Computed values

According to LDA, Sr2PbSnO (P4/mmm) has a mean atomic volume of 25 Å^3/atom.
According to HSE06, NaAg2InCl6 (R3) has an enthalpy of formation of -1.1 eV atom⁻¹.
At the PBEsol level, NaH2N (Pmmn) shows an enthalpy of formation of -0.4 eV atom⁻¹. Experimentally, NaH2N (Fddd) has a formation enthalpy of -123.8 kJ/mol (powder, 298.15 K, National Bureau of Standards selected thermochemical value).
According to SevenNet-l3i5 (machine-learned potential), Ti2RhPtGa2 (P-6m2) (+0.8% biaxial strain in the (0001) plane) has a lowest zone-center optical phonon frequency (negative if imaginary) of 33.48 cm⁻¹.
At the HSE06 level, Mn3Sn (P4mm) (remark: doubtful) shows a density of states within about 0.4 eV of the Fermi energy of 0.394 states/eV per atom and a maximum local spin moment of 4.413 Bohr magnetons. When Mn3Sn (P63/mmc) is measured, the ordered moment is 3 μB (for Mn, by neutron diffraction).
According to HSE06, Cd2SSe (R3m) (under biaxial strain of -3% in the (0001) plane) has a computed E_g of 1.6 eV.
At the PBEsol level, Ga3BP3As (Amm2) shows a polycrystalline longitudinal sound velocity of 6.295 km s⁻¹, an aggregate shear-wave velocity V_S of 3.725 km s⁻¹ and an elastic Debye temperature θ_D of 465.6 K.
According to PET-OMAD-S (machine-learned potential), Ta2Ti3VC3 (P3m1) has a bulk modulus B_0 of 172 GPa.